DFT results

compound & symmetry & case & functional & remark & result & experimental value \\
\hline
rhombohedral Ga$_4$P$_3$As & R3m, rhombohedral & Cd-on-Ga substitution (Cd$_\text{Ga}$) (site 6 of 8), 1 out of 24 & r2SCAN+rVV10 & - & computed widest gap near the Fermi level 1.381 eV; computed gap between filled and empty levels 0.000 eV & GaP0.75As0.25 (alloy, F-43m): band gap = 2.12 eV (300 K, indirect, single-crystal epitaxial film, optical measurement) \\
triclinic MgS$_2$O$_7$ & P$\bar{1}$, triclinic & Se-on-S substitution (Se$_\text{S}$) (4-fold site), 1 out of 8 & HSE06 hybrid DFT & - & computed widest gap near the Fermi level 6.498 eV; computed gap between filled and empty levels 6.498 eV & - \\
21R-SiC & R3m & S substituting for C (site 6 of 7), 4.76% S & PBE0 & doubtful & computed widest gap near the Fermi level 1.979 eV & undoped SiC (21R, R3m): band gap = 2.86 eV (4.2 K, indirect, exciton gap (exciton binding energy not added)) \\
bixbyite In2O3 & Ia-3 & Fe substituting for In (site 1 of 2), 1 in 16 & DD-PBE0 & - & computed widest gap near the Fermi level 2.988 eV; computed gap between filled and empty levels 2.988 eV; net spin moment of the cell 5 μB; largest spin moment on one atom 4.217 μB & undoped In2O3 (cubic bixbyite, Ia-3): band gap = 2.7 eV (single crystal, photoemission) \\
zinc-blende SiGe & - & Se-on-Ge substitution (Se$_\text{Ge}$), 1 out of 27 & HSE06 hybrid DFT & - & computed widest gap near the Fermi level 0.365 eV & Si0.5Ge0.5 (alloy, amorphous): optical gap = 1.43 eV (film, hydrogenated a-Si,Ge:H, about 50 at.% Ge, magnetron sputtered, Tauc plot) \\
HgZnSe2 & P-4m2 & B substituting for Zn, 1 in 8 & HSE06 hybrid DFT & - & computed widest gap near the Fermi level 0.719 eV; computed gap between filled and empty levels 0.000 eV & - \\
rhombohedral Li$_4$BaAs$_2$ & R$\bar{3}$m, rhombohedral & - & DSH & - & computed widest gap near the Fermi level 1.500 eV; computed gap between filled and empty levels 1.500 eV & - \\
Pb3SSeTe & P3m1 & bismuth-on-selenium substitution (BiSe) (site 2 of 2), 1 out of 6 & HSE12 & - & computed widest gap near the Fermi level 0.653 eV; computed gap between filled and empty levels 0.000 eV & - \\
orthorhombic SrSiO$_3$ & Pna2$_1$, orthorhombic & Ge-on-Si substitution (Ge$_\text{Si}$), 1 out of 8 & DD-PBE0 & - & computed widest gap near the Fermi level 8.258 eV; computed gap between filled and empty levels 8.258 eV & - \\
trigonal Cd$_3$Zn$_3$S$_4$Te$_2$ & P3m1, trigonal & neutral S vacancy (V$_\text{S}$) (site 2 of 4), cell size N$_{atoms}$ = 36 & HSE06 hybrid DFT & - & computed widest gap near the Fermi level 1.260 eV; computed gap between filled and empty levels 1.260 eV & - \\
O1-NiO$_2$ & - & - & rVV10+U & - & computed widest gap near the Fermi level 1.119 eV; computed gap between filled and empty levels 1.119 eV & - \\
hexagonal ZnTiO$_3$ & - & Si-on-O substitution (Si$_\text{O}$), 1 out of 24 & r2SCAN0 & doubtful: the cells may differ in a second way, such as a distortion that only some of them made, so their differences needn't come from the stated change & computed widest gap near the Fermi level 2.737 eV; computed gap between filled and empty levels 2.737 eV & undoped ZnTiO3 (R-3): band gap = 3.1 eV \\
triclinic Cu$_3$Mo$_2$O$_9$ & P$\bar{1}$, triclinic & Zn-on-Cu substitution (Zn$_\text{Cu}$) (site 1 of 3), 1 out of 6 & N12-SX & doubtful & computed widest gap near the Fermi level 3.236 eV; computed gap between filled and empty levels 3.236 eV; net spin moment of the cell 3 μB; largest spin moment on one atom 0.737 μB & - \\
CoBiAsO5 & P-1 & neutral Co-on-As antisite, 32-atom cell & B1WC & doubtful: the run may have ended in a false, metastable or unconverged electronic or spin state & computed widest gap near the Fermi level 0.773 eV; computed gap between filled and empty levels 0.773 eV; net spin moment of the cell 16 μB; largest spin moment on one atom 2.963 μB & - \\
chalcopyrite CuGaS$_2$ & - & - & M05 & - & computed widest gap near the Fermi level 2.988 eV; computed gap between filled and empty levels 2.988 eV & band gap = 2.5 eV (chalcopyrite, 298 K) \\
tetragonal NaAg$_2$PS$_4$ & I$\bar{4}$2m, tetragonal & neutral Ag on the Na site (Ag$_\text{Na}$), cell size N$_{atoms}$ = 32 & DD-RSH-CAM & - & computed widest gap near the Fermi level 2.861 eV; computed gap between filled and empty levels 2.861 eV & - \\
monoclinic Ag$_2$Al$_2$S$_3$Se & C2, monoclinic & Sb-on-S substitution (Sb$_\text{S}$) (site 1 of 2), 1 out of 12 & HSE06 hybrid DFT & - & computed widest gap near the Fermi level 0.899 eV; computed gap between filled and empty levels 0.529 eV; net spin moment of the cell 1 μB; largest spin moment on one atom 0.412 μB & - \\
Sr2Sb2O2S3 & C2/m & neutral O interstitial, 27-atom cell & AM05 & - & computed widest gap near the Fermi level 1.415 eV; computed gap between filled and empty levels 1.415 eV & undoped Sr2Sb2O2S3 (P21/c): band gap = 2.44 eV (powder, diffuse reflectance) \\
rhombohedral B$_2$PSb & R3m, rhombohedral & - & HSE06 hybrid DFT & - & computed widest gap near the Fermi level 0.882 eV; computed gap between filled and empty levels 0.882 eV & - \\
orthorhombic Cs$_4$AuH$_3$ & Pmmm, orthorhombic & - & HSE06 hybrid DFT & - & computed widest gap near the Fermi level 2.439 eV; computed gap between filled and empty levels 2.439 eV & - \\
In4GaAl3N8 & Pm & Sc substituting for In (site 2 of 4), 1 in 8 & DD-r2SCANH & - & computed widest gap near the Fermi level 2.729 eV; computed gap between filled and empty levels 2.729 eV & - \\
Na2FeSe2 & Ibam & - & r2SCAN meta-GGA & not the ground state & computed widest gap near the Fermi level 1.172 eV; computed gap between filled and empty levels 1.172 eV & - \\
monoclinic HfS$_3$ & P2$_1$/m, monoclinic & - & DD-RSH-CAM & - & computed widest gap near the Fermi level 2.280 eV; computed gap between filled and empty levels 2.280 eV & optical gap = 1.95 eV (ZrSe3 type, diffuse reflectance spectroscopy) \\
I6Li2Pd & - & Mg(Li) in a sheet, 1 out of 8 & r2SCAN meta-GGA & - & computed widest gap near the Fermi level 0.817 eV; computed gap between filled and empty levels 0.000 eV & - \\
3R β-CuCNS & - & - & DD-RSH-CAM & - & computed widest gap near the Fermi level 4.461 eV; computed gap between filled and empty levels 4.461 eV & band gap = 3.6 eV (beta, hexagonal (rhombohedral), powder, UV-visible absorption) \\
Cu2CdSiS4 & Pmn21 & - & PBEsol0 & - & computed widest gap near the Fermi level 2.946 eV; computed gap between filled and empty levels 2.946 eV & band gap = 2.45 eV (wurtz-stannite, 300 K, indirect) \\
YAlO$_3$ perovskite & - & - & HSE06 hybrid DFT & - & computed widest gap near the Fermi level 7.361 eV; computed gap between filled and empty levels 7.361 eV & - \\
orthorhombic Mg$_3$CdZn$_2$O$_6$ & Pmm2, orthorhombic & Hg-on-Zn substitution (Hg$_\text{Zn}$) (site 1 of 2), 1 out of 8 & DFT (PBEsol) & - & computed widest gap near the Fermi level 0.883 eV; computed gap between filled and empty levels 0.883 eV & - \\
orthorhombic YAlGeO$_5$ & Pbam, orthorhombic & Si-on-Ge substitution (Si$_\text{Ge}$), 1 out of 4 & r2SCAN+D3(BJ)-ATM & - & computed widest gap near the Fermi level 5.050 eV; computed gap between filled and empty levels 5.050 eV & - \\
hexagonal YScCS & P6$_3$mc, hexagonal & N-on-C substitution (N$_\text{C}$), 1 out of 8 & HSE06 hybrid DFT & - & computed widest gap near the Fermi level 0.485 eV; computed gap between filled and empty levels 0.000 eV & - \\
lithium niobate-type ZnGeO$_3$ & - & - & revPBE0 & - & computed widest gap near the Fermi level 4.342 eV; computed gap between filled and empty levels 4.342 eV & - \\
tetragonal CaLa$_2$Se$_4$ & I$\bar{4}$2d, tetragonal & Cl-on-Se substitution (Cl$_\text{Se}$), 1 out of 16 & OFR2 & - & computed widest gap near the Fermi level 2.000 eV; computed gap between filled and empty levels 0.000 eV & - \\